formula; symmetry; system; expt.; theory; remark; result
BN; F-43m, No. 216; -; volume 5.91 Å³/atom (diffraction); HSEsol; -; volume per atom 6 Å³/atom
MnAuF3; P4mm, No. 99; -; -; r2SCAN+U; -; "crystal density 6.75 g cm⁻³; energy above the convex hull of competing phases 47 meV atom⁻¹; DOS at the Fermi level 0.12 per eV per atom"
211 MAX phase Ti2AlC; -; -; -; linear response in r2SCAN; -; electron-phonon coupling constant λ (r2SCAN) 0.16
Mg3IrO6; P-31c; -; -; HSE06 hybrid DFT; -; computed band gap 1.6 eV
Ti5Nb2Mn9Zn2; P1, No. 1; -; -; r2SCAN meta-GGA; -; volume per atom 15 Å³/atom
Mo2CrB2; P4/mbm, No. 127; -; -; r2SCAN meta-GGA; -; "crystal density 8.34 g cm⁻³; energy above the convex hull of competing phases -8 meV atom⁻¹; energy of cohesion 5.85 eV/atom; DOS at the Fermi level 0.50 per eV per atom"
Ag3CdFe3F14; R-3m; -; -; HSE06 hybrid DFT; -; computed direct band gap 1.72 eV
SnGe2O5; P-1, No. 2; -; -; r2SCAN+rVV10; -; E_form -1.8 eV/atom
Sr4CaSi2; C2/c; -; -; r2SCAN meta-GGA; -; E_form -0.4 eV/atom
LiSr6Cu2O9; Immm, No. 71; -; -; r2SCAN+U; the magnetic order is undecided; net magnetization 0.0 μB/atom
TaV2In; P6_3/mmc, No. 194; -; -; r2SCAN meta-GGA; -; "crystal density 9.29 g cm⁻³; energy above the convex hull of competing phases 349 meV atom⁻¹; energy of cohesion 4.70 eV/atom"
NiZnAsBr; P-3m1; -; -; r2SCAN+rVV10; -; volume per atom 21 Å³/atom
As4Te4; C2/c; no spin; -; r2SCAN+rVV10; -; E_form 0.1 eV/atom
ScAlP; P3m1, No. 156; -; -; r2SCAN+rVV10; -; volume per atom 21 Å³/atom
B2O2S; P2_1/c, No. 14; -; -; r2SCAN+rVV10; -; E_form -1.8 eV/atom
InSn2Sb; Pmma, No. 51; -; -; HSE06 with spin-orbit coupling; -; "bandgap calculated using HSE06 with SOC 0.00 eV; signed inversion gap at the HSE06 level (positive if normal, negative if inverted) -1.17 eV"